{"compound": "NaLiLu2O4", "space_group": "I-4m2, #119", "method": "MACE-MPA-0 (machine-learned potential)", "formation energy [eV per atom]": -3.1}
{"compound": "Au3Ag2In2Sn3", "space_group": "Pm, #6", "system": "under 1.5 GPa pressure", "method": "optB88-vdW", "density of states within about 0.2 eV of the Fermi level [states/eV per atom]": 0.378}
{"compound": "In3GaTe4", "space_group": "I422", "system": "+2.25% biaxial strain in the (001) plane, other dimensions held", "method": "DFT (LDA)", "mean distance to the nearest neighbour [Å]": 2.977, "shortest distance from Te to its first shell of neighbours [Å]": 2.812, "longest distance from Te to its first shell of neighbours [Å]": 2.812}
{"compound": "K2Na3I5", "space_group": "I4/mmm, #139", "method": "PET-MAD-S 1.6 (machine-learned potential)", "volume [Å³ per atom]": 38}
{"compound": "Pb3ZrSn2O9", "space_group": "Pmm2, #25", "system": "ε_biax = +1% in the (001) plane, all other strains zero", "method": "DFT (r2SCAN)", "theoretical band gap [eV]": 2.3}
{"compound": "GeBiSb3S7", "space_group": "P3m1, #156", "system": "under 0.5 GPa pressure", "method": "rVV10", "theoretical band gap [eV]": 0.4}
{"compound": "WO3", "space_group": "Pm-3m", "system": "-4.5% uniaxial strain along [001]", "method": "DFT (r2SCAN)", "energy relative to the unstrained cell [meV/atom]": 67.20, "uniaxial stress, positive in tension [GPa]": -37.28}
{"compound": "MoSeTe", "space_group": "P-6m2", "method": "PET-MAD-S 1.6+D3(BJ) (machine-learned potential)", "lowest optical phonon at the zone centre (negative if imaginary) [cm⁻¹]": 21.32}
{"compound": "WMoSe4", "space_group": "Pmma, #51", "method": "DFT (LDA)", "remark": "doubtful: it includes the strain energy of another functional's geometry", "formation energy [eV per atom]": -0.7}
{"compound": "Cr4AlS8", "space_group": "F-43m, #216", "method": "DFT (PBEsol)", "density [g/cm³]": 4.066, "mean distance to the nearest neighbour [Å]": 2.212, "lattice constant a [Å]": 9.294, "mean distance from the Cr site to its 9 nearest neighbours [Å]": 2.445}
{"compound": "α-Al2O3", "space_group": "R-3c, #167", "system": "under 10 GPa pressure", "expt.": "Al2O3 (corundum, R-3c) at ambient pressure: highest zone-centre phonon = 751 cm⁻¹ (ceramic, Raman backscattering)", "method": "DFT (PBEsol)", "remark": "without LO-TO splitting", "highest zone-center phonon [cm⁻¹]": 781}
{"compound": "Au9HgSn2", "space_group": "C2, #5", "method": "DFT (r2SCAN)", "lattice constant a [Å]": 9.084, "lattice constant b [Å]": 5.217, "lattice constant c [Å]": 9.934, "density [g/cm³]": 16.26, "mean distance to the nearest neighbour [Å]": 2.887, "β of the conventional cell [°]": 106.5}
{"compound": "NbP", "space_group": "I4_1md, #109", "method": "DFT (PBE)", "volume [Å³ per atom]": 16}
{"compound": "2H-ZnSe", "system": "+1% axial strain in the [0001] direction", "expt.": "unstrained ZnSe (wurtzite, P63mc): band gap = 2.8 eV", "method": "mBJ", "theoretical band gap [eV]": 2.9}
{"compound": "Tl2O", "system": "nanosheet, +3% in-plane biaxial strain", "method": "PBEsol+SOC", "theoretical band gap [eV]": 1.0}
{"compound": "Ba2PbSnO6", "space_group": "P4/mmm, #123", "method": "DFT (r2SCAN)", "volume [Å³ per atom]": 15}
{"compound": "FeCoPd", "space_group": "P3m1, #156", "method": "MACE-MPA-0 (machine-learned potential)", "elastic constant C44 [GPa]": 62.88, "Poisson's ratio (Hill average)": 0.321, "longitudinal speed of sound in a polycrystal [km/s]": 5.052, "transverse speed of sound in a polycrystal [km/s]": 2.592, "elastic Debye temperature [K]": 366.8}
{"compound": "ZrTiO4", "space_group": "I-4m2, #119", "expt.": "ZrTiO4 (alloy, Pbcn): band gap = 3.65 eV (diffuse reflectance at room temperature)", "method": "hybrid DFT (HSE06)", "theoretical band gap [eV]": 3.7}
{"compound": "Sc2InAl2N5", "space_group": "Immm, #71", "method": "PET-MAD-S 1.6 (machine-learned potential)", "formation energy [eV per atom]": -1.3}
{"compound": "La4Mn3NiSi4", "space_group": "Pmm2, #25", "method": "DFT (PBEsol)", "formation energy [eV per atom]": -0.6}
{"compound": "WMo3S5Se3", "space_group": "Pm", "system": "+3% uniaxial strain along [010]", "method": "GW (G₀W₀@PBE)", "theoretical smallest direct gap [eV]": 1.608}
{"compound": "MgSc2O4", "space_group": "Fd-3m", "method": "MACE-MPA-0 (machine-learned potential)", "volume [Å³ per atom]": 12}
{"compound": "FeCo2", "space_group": "P-3m1, #164", "method": "PET-OMat-S (machine-learned potential)", "formation energy [eV per atom]": 0.0}
{"compound": "cubic RbSnI3", "method": "DFT (PBEsol)", "longitudinal speed of sound in a polycrystal [km/s]": 2.596, "transverse speed of sound in a polycrystal [km/s]": 1.361, "elastic Debye temperature [K]": 126.1}
{"compound": "TiNbCoAl3", "space_group": "Amm2, #38", "method": "DFT (PBEsol)", "density of states within about 0.2 eV of the Fermi level [states/eV per atom]": 0.758, "spin polarisation near the Fermi level [%]": -8.93, "largest spin moment on one atom [μB]": 0.613}
{"compound": "Ta2NbN3", "space_group": "Pmm2, #25", "system": "+2% axial strain in the [010] direction", "method": "DFT (PBEsol)", "longest distance from Ta to its first shell of neighbours [Å]": 2.167, "mean transverse strain [%]": -0.504}
{"compound": "Au3CdPb", "space_group": "P3m1, #156", "system": "-1% axial strain in the [11-20] direction", "method": "DFT (PBEsol)", "density of states within about 0.2 eV of the Fermi level [states/eV per atom]": 0.292, "energy relative to the unstrained cell [meV/atom]": 0.070, "uniaxial stress, positive in tension [GPa]": -0.073}
{"compound": "wurtzite ZnS", "space_group": "P63mc", "expt.": "bulk modulus = 76 GPa (single crystal)", "method": "DFT (PBE)", "bulk modulus [GPa]": 70}
{"compound": "3C-SiC", "space_group": "F-43m", "expt.": "formation enthalpy = -73.1 kJ/mol (give or take 0.033, at 298 K)", "method": "rSCAN", "remark": "doubtful: it includes the strain energy of another functional's geometry", "formation energy [eV per atom]": -0.4}
{"compound": "NaAuBr3", "space_group": "C2/m, #12", "system": "[001], [010] shear strain component = +3.38%", "method": "PET-MAD-S 1.6 (machine-learned potential)", "energy relative to the unstrained cell [meV/atom]": 0.611, "shear stress [GPa]": 0.178}
{"compound": "BiSbS3", "system": "sheet", "method": "DFT (PBE)", "remark": "doubtful", "ionization energy [eV]": 6.1}
{"compound": "NbNO", "space_group": "I41md", "method": "DFT (PBEsol)", "lattice constant a [Å]": 3.904, "lattice constant c [Å]": 10.17, "density [g/cm³]": 5.266, "mean distance to the nearest neighbour [Å]": 1.929, "shortest distance from Nb to its first shell of neighbours [Å]": 1.914, "longest distance from Nb to its first shell of neighbours [Å]": 2.051}